Computed values

IrTcSi2 [Fm-3m] / r2SCAN meta-GGA / volume: 13 Å³ per atom
BaSeO4 [I4_1/a] / r2SCAN meta-GGA / volume: 16 Å³ per atom; vs experiment: BaSeO4 (Pnma): volume 15.63 Å³/atom (293 K, diffraction)
Li12Cu5Cl9 [Amm2] / rev-vdW-DF2 / volume: 16 Å³ per atom
Pd3Na8As [R3m] / r2SCAN meta-GGA / volume: 27 Å³ per atom
Al5Zr8Sc7 [P4/m] / r2SCAN meta-GGA / volume: 21 Å³ per atom
CdLaAsO [P4/nmm] / r2SCAN meta-GGA / volume: 21 Å³ per atom
Al4NiCo2 [P4/mmm] / r2SCAN meta-GGA / volume: 13 Å³ per atom
YBC [Cmcm] / r2SCAN meta-GGA / volume: 13 Å³ per atom
GaCaBr [P4/nmm] / r2SCAN+rVV10 / volume: 25 Å³ per atom
GaVRu2 [P4/mmm] / r2SCAN meta-GGA / volume: 13 Å³ per atom
CuAl2-type Sn2Fe / r2SCAN meta-GGA / volume: 19 Å³ per atom; vs experiment: volume 18.97 Å³/atom (diffraction)
Mn2BaAs2 [I4/mmm] / r2SCAN meta-GGA / volume: 23 Å³ per atom